First-principles data

* rhombohedral LaCrO3: HSE06 (remark: not the ground state) cell volume per atom 11.7 Å³/atom; vs expt.: volume = 11.79 Å³/atom (diffraction)
* ordered Cd0.5Zn0.5S [P3m1], +2% equibiaxial strain in (0001): PBEsol cell volume per atom 22.4 Å³/atom
* ordered CuIn0.5Al0.5Se2 [I-4], -0.75% equibiaxial strain in (001): PBEsol cell volume per atom 22.5 Å³/atom
* TaIr [P4/mmm]: SCAN cell volume per atom 15.4 Å³/atom; vs expt.: TaIr (Pmma): volume = 15.47 Å³/atom (diffraction)